Sr2HfTiO6 in P4/mmm, No. 123, +1.5% biaxial strain in the (001) plane by MACE-MPA-0 (machine-learned potential) => V/N 13.5 A^3/atom
Ge3SSeTe in P3m1 by GGA-PBEsol => V/N 22.4 A^3/atom
TaNb2Fe3Si3 in Ima2, No. 46 by GGA-PBE => V/N 13.7 A^3/atom
Ag2Se in I4/mmm, -0.5% biaxial strain in the (001) plane by GGA-PBE => V/N 22.3 A^3/atom [experiment: unstrained Ag2Se (P212121): volume 19.80 Å³/atom (diffraction)]
Ba2CeZrO6 in P4/mmm by GGA-PBEsol => V/N 16.0 A^3/atom
CoNiCu in Cm, No. 8, -2% uniaxial strain along [010] by EAM (force field) => V/N 11.2 A^3/atom
SnWS2Se2 in P2/m by rev-vdW-DF2 => V/N 22.5 A^3/atom
4H-SiC in P6_3mc, No. 186, started as P63mc by PET-OMAD-S (machine-learned potential) => V/N 10.4 A^3/atom [experiment: SiC (R3m): volume 10.33 Å³/atom (diffraction)]
AgInAu2Sn in P3m1, +1.2% biaxial strain in the (10-10) plane by GGA-PBE => V/N 22.7 A^3/atom
NaLiClI in R3m, No. 160 by LDA => V/N 22.7 A^3/atom
Ni2Ge in P6_3/mmc, No. 194, at 20 GPa by GGA-PBEsol => V/N 10.5 A^3/atom
Ca2ZrPbO6 in P4/mmm, No. 123 by MACE-MPA-0+D3(BJ) (machine-learned potential) => V/N 14.6 A^3/atom